Calculated properties

Crystal & Symmetry & Case & Functional & Remark & Result & lab value \\
\hline
RuZrPb2O6 & R3m & pressure: 8 GPa & DFT-PBEsol & - & density of states within about 0.2 eV of the Fermi energy 0.309 states/eV per atom; spin polarization P close to the Fermi level -65.90 %; maximum local spin moment 1.003 μB; enthalpy relative to the Fm-3m phase -0.08 meV atom⁻¹ & - \\
MoTe2 & - & two-dimensional (2D) nanosheet, uniaxially strained in-plane by +3%, normal to a shortest lattice vector & DFT-r2SCAN & - & strain energy 7.968 meV atom⁻¹; uniaxial stress as force per unit width (positive for tension) 2.266 N/m & - \\
La3FeAl2O9 & P4/mmm & at 8 GPa & DFT-PBEsol & - & density of states within about 0.4 eV of the Fermi energy 0.177 states/eV per atom; spin polarization P close to the Fermi level -60.02 % & - \\
lonsdaleite (C) & - & pressure: 2 GPa & LCBOP (force field) & - & volume 6 Å³/atom & C (P63/mmc) at ambient pressure: volume = 5.66 Å³/atom (diffraction) \\
Ag6CuLiO4 & C2 & (010) in-plane biaxial strain of +1% & LDA+U & - & calculated minimum direct band gap 0.455 eV & - \\
ScInN2 & R-3m & - & DFT-PBE & - & static dielectric constant κ 50 & - \\
Mo3P & I-42m & -2.25% [001] uniaxial strain & AM05 & - & density of states within about 0.4 eV of the Fermi energy 0.683 states/eV per atom & - \\
BiSBr & - & sheet, +0.75% biaxial strain in its plane & HSEsol & - & calculated minimum direct band gap 2.336 eV & - \\
LiLaZrTiO6 & P2/m & - & DFT-PBE & - & B0 155 GPa & - \\
AlRuLa2O6 & I4/m & - & MACE-MPA-0 (machine-learned potential) & - & heat of formation -2.8 eV per atom & - \\
Cr3Si-type Nb3Sb & - & +1.6% [001] uniaxial strain & DFT-PBE & - & volume 19 Å³/atom & unstrained Nb3Sb (Pm-3n): volume = 18.19 Å³/atom (diffraction) \\
PdCo3Fe4 & Cmmm & - & DFT-r2SCAN & - & net magnetization 2.3 μB per atom & - \\
ReMn2O6 & P42/mnm & - & PBE+U & - & length of lattice vector a 4.666 Å; cell length c 9.358 Å & - \\
MnCoPt3Pd3 & P-4m2 & - & RPBE & - & net magnetization 1.0 μB per atom & - \\
SnPbCS & R3m & - & MACE-MPA-0 (machine-learned potential) & doubtful: it includes the strain energy of another functional's geometry & heat of formation 0.5 eV per atom & - \\
TiSnMg2O6 & Pmm2 & - & DFT-HSE06 & - & calculated minimum direct band gap 3.868 eV & - \\